Computed values

crystal, symmetry, case, method, remark, result, expt.
calcite-type GaBO3, -, -, CHGNet 0.3.0 (machine-learned potential), -, cell volume per atom 8.9 Å³ per atom, "volume = 8.53 Å³/atom (100 K, diffraction)"
monoclinic SnSiGe, Cm, -, PBE, -, lowest zone-centre optic mode frequency (negative when imaginary) 59.76 cm-1, -
trigonal Zn6S2Se3Te, P3m1, -, WC, -, formation energy from the elements -0.63 eV/atom, -
marcasite FeS2, -, -, GW (G₀W₀@PBE), "doubtful: differences from other cells or methods may come from unequal k-meshes, smearings or other settings", computed bandgap 0.65 eV, -
cubic In3GaP4, P-43m, -, PET-OMat-S (machine-learned potential), -, formation energy from the elements -0.27 eV/atom, -
trigonal Al2PSb, P3m1, -, PET-MAD-S 1.6 (machine-learned potential), without LO-TO splitting, highest-frequency Γ mode without LO–TO splitting 404 cm-1, -
zinc-blende CuCl, F-43m, "uniaxial [001] strain of +2%, laterally clamped", MACE-MPA-0 (machine-learned potential), without LO-TO splitting, highest-frequency Γ mode without LO–TO splitting 136 cm-1, "unstrained CuCl (F-43m): highest zone-centre phonon = 166 cm⁻¹ (4.2 K, inelastic neutron scattering)"
monoclinic ZrTiH4, C2/m, -, revPBE, doubtful: it includes the strain energy of another functional's geometry, formation energy from the elements -0.43 eV/atom, -
orthorhombic LaCoO3, Imma, -, LDA, -, DOS within ~0.2 eV of E_F 0.643 states/eV per atom; largest single-site spin moment (m_max) 0.000 Bohr magnetons, -
cubic ScHg3C, Pm-3m, -, LDA, -, lowest zone-centre optic mode frequency (negative when imaginary) -54.71 cm-1, -
monoclinic AuAg2Cu2In7, P2, "biaxial ε_∥ = -1%, (001) plane", PBEsol, -, computed bandgap 0.00 eV, -
tetragonal HfZrCrN3, I4mm, -, PBE, -, cell parameter a 3.182 Å; c 13.32 Å; calculated density 8.956 g/cc; mean nearest-neighbour distance 2.133 Å, -
FeB-type MnB, -, +1% [100] uniaxial strain, PET-OMat-S (machine-learned potential), -, strain-induced change in total energy 0.792 meV/atom; applied uniaxial stress (σ > 0 for tension) 2.999 GPa, -
orthorhombic GeTi3O8, Pmmm, -, SevenNet-0 (machine-learned potential), -, cell volume per atom 10.5 Å³ per atom, -
tetragonal CoRuSi4, P4/mmm, -, SevenNet-0 (machine-learned potential), -, lowest zone-centre optic mode frequency (negative when imaginary) 98.70 cm-1, -
hexagonal ZrCuPb, P6_3/mmc, -, PET-OMat-S (machine-learned potential), without LO-TO splitting, highest-frequency Γ mode without LO–TO splitting 180 cm-1, -
CoV2, Fm-3m, -, PET-OMat-S (machine-learned potential), without LO-TO splitting, highest-frequency Γ mode without LO–TO splitting 217 cm-1, -
rhombohedral MnSnSe3, R3, -2% [0001] uniaxial strain, HSE06, -, largest single-site spin moment (m_max) 4.365 Bohr magnetons, -
IrRh, P4/mmm, -1.5% biaxial strain in the (001) plane, PBE, without LO-TO splitting, highest-frequency Γ mode without LO–TO splitting 210 cm-1, -
La2ScAlO6, P4/mmm, -, PBE, -, cell parameter a 3.973 Å; c 7.816 Å; calculated density 6.001 g/cc; mean nearest-neighbour distance 2.092 Å, -
MgCd3Te4, Cm, +2.4% biaxial strain in the (010) plane, HSE06@PBE, -, computed direct band gap 1.631 eV, -
cubic RuNi2Si, Fm-3m, -, MACE-MPA-0 (machine-learned potential), -, formation energy from the elements -0.02 eV/atom, -
cubic CrH2, Fm-3m, lattice parameters set to VH2 values, PBEsol, -, magnetization M 0.37 Bohr magnetons per atom, -
monoclinic SnSi2, Cm, +3.6% [100] uniaxial strain, GFN1-xTB (tight binding), -, cell volume per atom 25.0 Å³ per atom, -
rhombohedral Sn2Ge5Si, R3m, -, LDA, -, DOS within ~0.2 eV of E_F 0.135 states/eV per atom, -
tetragonal ScCoGa5, P4/mmm, -, PBE, -, DOS within ~0.2 eV of E_F 0.304 states/eV per atom, -
HfMoCAs, P3m1, -, PBE, -, computed bandgap 0.00 eV, -
Pb2ZrTiO6, R3m, "+1% biaxial strain in the (0001) plane, other dimensions held", r2SCAN, -, computed bandgap 3.05 eV, -
rhombohedral In2GaAlO6, R3, -, SevenNet-l3i5 (machine-learned potential), -, cell volume per atom 11.2 Å³ per atom, -
khatyrkite (Al2Cu), -, -, LDA, -, DOS within ~0.2 eV of E_F 0.340 states/eV per atom, -
orthorhombic SbB3N4, Pmm2, -, PBE+D3(BJ), -, DOS within ~0.2 eV of E_F 0.223 states/eV per atom, -
CoVOF5, P31, -, PBE+U, -, "computed gap between occupied and unoccupied bands at the sampled k-points (may overestimate the band gap, reported as 0 below 0.1 eV) 1.81 eV", -